Computed values

crystal & symmetry & case & functional & remark & result & lab value \\
\hline
CrB-type CaSi & - & -1% uniaxial strain along [100] & PBEsol & without LO-TO splitting & ω$_{max}$(Γ) 382 1/cm & CaSi (Cmcm): highest zone-centre phonon = 355.9 cm⁻¹ (film, micro-Raman at room temperature) \\
Cd$_{6}$MgS$_{7}$ & R3m & - & PET-MAD-S 1.6 (machine-learned potential) & without LO-TO splitting & ω$_{max}$(Γ) 378 1/cm & - \\
pyrochlore Lu$_{2}$V$_{2}$O$_{7}$ & - & - & revTPSS & - & magnetization M 0.18 μB/atom & net moment = 0.176 μB/atom (at 5 K, by magnetisation measurements, on a polycrystal) \\
Be3ZnS2Se2 & R3m & -4.5% biaxial strain in the (0001) plane, other dimensions held & PBEsol & - & strain energy 45.74 meV atom⁻¹; mean biaxial stress (tension positive) -10.67 GPa & - \\